DFT results

As measured, unstrained Ta2O5 (Amm2) has a band gap of 4.0 eV (powder, diffuse reflectance). Calculations on Ta2O5 (tantalum pentoxide) (space group Pmmn, orthorhombic) (ε_biax = -2% in the (001) plane) with r²SCAN+SOC yield a computed smallest direct gap of 3.789 eV.

Calculations on ordered In0.25Al0.75P0.75Sb0.25 (space group Pmm2, orthorhombic) (lattice fixed to that of GaAl3P3Sb) with SG4 yield a computed smallest direct gap of 0.724 eV.

Calculations on Mg4Zn3O7 (space group I4/mmm, tetragonal) (ε_biax = -3% in the (001) plane) with hybrid DFT (HSE06) yield a computed smallest direct gap of 4.632 eV.

With DFT (LDA), we obtain for Lu2Al2GaN5 (space group R-3m, rhombohedral) a computed smallest direct gap of 1.817 eV.

Calculations on AlB4N5 (space group I-4m2, tetragonal) (+2% [110] uniaxial strain, lateral dimensions fixed) with hybrid DFT (HSE06) yield a computed smallest direct gap of 4.992 eV.

When unstrained HfO2 (monoclinic, P21/c) is measured, the smallest direct gap is 5.61 eV (powder, 300 K, diffuse reflectance). With Hartree-Fock, we obtain for HfO2 (space group P42/nmc) (-3.6% biaxial strain in the (001) plane) a computed smallest direct gap of 15.18 eV.

With hybrid DFT (HSE06), we obtain for ordered Sn0.25Si0.75 (space group P-3m1, trigonal) a computed smallest direct gap of 0.626 eV.

Calculations on RbNbO3 (rubidium niobate) (space group R3m, rhombohedral) with rSCAN yield a computed smallest direct gap of 4.106 eV.

Calculations on Al2NP (space group Pmn21, orthorhombic) with B3LYP yield a computed smallest direct gap of 1.622 eV.

With hybrid DFT (HSE06), we obtain for VPtGa (space group F-43m, cubic) (lattice fixed to that of NbPtGa) a computed smallest direct gap of 1.265 eV.

Calculations on Ag2HSeI (space group P21/m, monoclinic) (lattice fixed to that of K2HSeI) with DFT (LDA) (remark: doubtful: a control may not isolate what it is meant to, or may not be quite as described) yield a computed smallest direct gap of 1.351 eV.

Calculations on BaMgTe2 (space group Cmcm) with PBEsol+D3 yield a computed smallest direct gap of 1.633 eV.

Calculations on PbGe2Te3 (space group Cm, monoclinic) with hybrid DFT (HSE06) yield a computed smallest direct gap of 1.198 eV and a hole mass (harmonic mean over directions) of 0.201 m_e.

With hybrid DFT (HSE06), we obtain for ordered In0.25Al0.75P (space group I-42m, tetragonal) a computed smallest direct gap of 2.405 eV.

Calculations on ordered Hf0.25Zr0.75O2 (space group Pmm2, orthorhombic) with r²SCAN50 yield a computed smallest direct gap of 9.115 eV.

With HISS+SOC, we obtain for Ag3SbSe3 (space group R3c, rhombohedral) (lattice fixed to that of Ag3SbS3) a computed smallest direct gap of 1.719 eV.